intermetallic HfIr₂Zn (space group P4/mmm, #123) | r²SCAN | a-axis length 4.186 angstrom | lattice parameter c 3.495 angstrom | ρ 17.04 g cm⁻³ | avg. NN distance r_NN 2.727 angstrom
Ag₇TaO₆ (silver tantalum oxide) (space group R3, #146) | r²SCAN+D3(BJ) (remark: doubtful: it includes the strain energy of another functional's geometry) | ΔE_f -0.78 eV atom⁻¹
intermetallic Sc₃RuAg₂ (space group P4/mmm, #123), +2% uniaxial strain along [001] | HSEsol | calculated energy band gap 0.00 eV
intermetallic Y₃FeZn₂ (space group P4/mmm, #123) | LDA (remark: doubtful: it includes the strain energy of another functional's geometry) | ΔE_f -0.18 eV atom⁻¹
Tl3VO4 (space group Imm2), +1.5% uniaxial strain along [100] | G0W0+BSE | lowest direct exciton binding energy 0.480 eV | spectral position of the lowest-energy bright exciton 3.336 eV | BSE refractive index at 589 nm 2.512
Nb₂S (niobium sulfide) (space group P4/nmm, #129), +1% uniaxial strain along [110] | HSE06+D3(BJ) | electronic density of states near the Fermi level (within about 0.2 eV) 0.454 states/eV per atom | strain-induced change in total energy 1.870 meV atom⁻¹ | σ (uniaxial, tension positive) 3.601 GPa
S₂TeZn₃ (space group I4̄m2, #119), -0.5% uniaxial strain along [001] | r²SCAN | calculated smallest direct gap 1.689 eV
SrCaNBr (space group P63mc) | r²SCAN | mean atomic volume 22.4 Å^3/atom
GaGe₃Lu₃O₁₄Si (space group C2/m, #12) | r²SCAN | m_e* 0.39 mₑ
intermetallic NbPtAl₂ (space group P4/mmm, #123), -0.75% uniaxial strain along [001] | HISS | electronic density of states near the Fermi level (within about 0.2 eV) 0.351 states/eV per atom | mean carrier speed at the Fermi energy 5.550 10⁵ m/s
cubic BAs (space group F-43m), +1% biaxial strain in the (110) plane | HSE06 | mean atomic volume 13.8 Å^3/atom [experimental value: unstrained BAs (F-43m): volume = 13.63 Å³/atom (diffraction)]
ZrTiZnIn (space group P4mm) | GGA-PBEsol | ΔE_f -0.26 eV atom⁻¹
Cu3MoAs2 (space group P-4m2) | GGA-PBEsol (remark: without LO-TO splitting) | highest-frequency Γ mode without LO–TO splitting 263 cm^-1
BaMn2SbAs (space group I4mm) | HSE06 (remark: not the ground state; doubtful: it relaxed to a cell whose proportions differ from the given one's by over 8%) | net spin moment 1.98 μB per atom
MgPb₄Se₅ (magnesium lead selenide) (space group C2/m, #12) | SevenNet-l3i5 (machine-learned potential) | ΔE_f -0.68 eV atom⁻¹
zinc oxide (space group P6₃mc, #186) | evGW0@r²SCAN | calculated smallest direct gap 2.580 eV [experimental value: ZnO (wurtzite, P63mc): band gap = 3.37 eV (bulk)]